DFT results

Compound & Symmetry & Method & Volume [Å³/atom] & observed \\
\hline
VHfF6 & Fm-3m, no. 225 & r²SCAN+rVV10 & 16.6 & volume = 16.25 Å³/atom (diffraction) \\
AuNaCO3 & C2/c, no. 15 & r2SCAN & 13.6 & - \\
HfEu2O4 & Cmce, no. 64 & r2SCAN & 14.9 & - \\
Rh2LuGe2 & I4/mmm, no. 139 & r2SCAN & 17.0 & - \\
chromous oxide & Pm-3m, no. 221 & r²SCAN+U & 10.5 & - \\
Cs2NiC2O6 & C2/m, no. 12 & PBE & 19.7 & - \\
KGeP & P-43m, no. 215 & r2SCAN & 26.7 & - \\
TiPbTeO6 & P312, no. 149 & r2SCAN & 14.1 & - \\
BiSc3 & P63/mmc, no. 194 & r2SCAN & 23.6 & - \\
U3CaO10 & P1, no. 1 & r2SCAN & 16.4 & - \\
ordered P2Br1.5Cl5.5 & R3, no. 146 & r²SCAN+D4 & 30.4 & - \\
manganese monoarsenide & Pnma, no. 62 & PBE & 14.3 & volume = 16.73 Å³/atom (diffraction) \\